compound & space group & case & expt. & theory & remark & result \\
\hline
rhombohedral STO & R3m & - & SrTiO3 (cubic perovskite, Pm-3m): smallest direct gap 3.75 eV (Γ-Γ) & HSE06 & - & calculated minimum direct band gap 3.796 eV \\
monoclinic Nb6CN5 & P2/m & - & - & PET-OMat-S (machine-learned potential) & without LO-TO splitting & highest-frequency Γ mode without LO–TO splitting 696 cm-1 \\
germanium monosulfide & - & nanosheet & - & PET-OMat-S (machine-learned potential) & - & average in-plane Young's modulus of the sheet 22.08 N/m \\
cubic boron nitride & Fm-3m & - & BN (F-43m): volume 5.91 Å³/atom (diffraction) & rev-vdW-DF2 & - & volume 5.4 Å3/atom \\
rutile magnesium fluoride & P42/mnm & under biaxial strain of +1.5% in the (001) plane & unstrained MgF2 (P42/mnm): density 3.2 g/cm³ (polycrystal, hot-pressed); unstrained MgF2 (tetragonal, P42/mnm): a = 4.621 Å & PBE & - & lattice constant a 4.754 Å; c lattice constant 3.058 Å; density ρ 2.994 g cm⁻³; ⟨dNN⟩ 2.020 Å; minimum first-shell distance around F 2.020 Å; first-shell F bond distance (max.) 2.042 Å \\
orthorhombic ordered GaP0.5As0.5 & Pmc21 & ε_[010] = +3.6%, uniaxial & GaP0.5As0.5 (alloy, F-43m): smallest direct gap 2.04 eV (polycrystal, 1e+17 carriers per cm³, 300 K, electroreflectance) & LDA & - & calculated minimum direct band gap 0.307 eV \\
monoclinic TaVMoO8 & Cm & (100) biaxial strain, ε∥ = -4.5%, ε⊥ = 0 & - & PET-OMat-S (machine-learned potential) & - & strain energy Es 60.51 meV per atom; half-trace of the in-plane stress tensor (compression negative) -18.00 GPa \\
monoclinic ZrNb2MoN4 & Cm & - & - & PBEsol & doubtful: it includes the strain energy of another functional's geometry & ΔEf -1.14 eV/atom \\
hexagonal Mn2BiCl & P-6m2 & - & - & RPBE & - & largest local magnetic moment (spin contribution) 4.284 μ_B \\
trigonal SnReS2Se2 & P3m1 & - & - & r2SCAN+D3(BJ) & - & ΔEf -0.18 eV/atom \\
monoclinic H2CuSiO4 & Pm & - & - & MACE-MPA-0 (machine-learned potential) & - & softest optical mode frequency at q = 0 (negative if unstable) 134.3 cm-1 \\
rhombohedral bismuth & R-3m & under biaxial strain of -0.75% in the (0001) plane & - & PBEsol & doubtful: the k-mesh, or the interpolation on it, may be too coarse & average DOS within approximately ±0.2 eV of the Fermi level 0.053 states/eV per atom \\
rhombohedral ordered LiTa0.5Nb0.5Se3 & R3 & - & - & MACE-MPA-0 (machine-learned potential) & - & volume 22.7 Å3/atom \\
orthorhombic Mg2CdPb & Pmm2 & under biaxial strain of -2% in the (100) plane & - & PBE & - & volume 23.7 Å3/atom \\
trigonal Nb4WCN4 & P3m1 & - & - & r²SCAN & - & average DOS within approximately ±0.2 eV of the Fermi level 0.207 states/eV per atom \\
tetragonal TaVSe5 & I4mm & - & - & PBEsol & - & volume 36.2 Å3/atom \\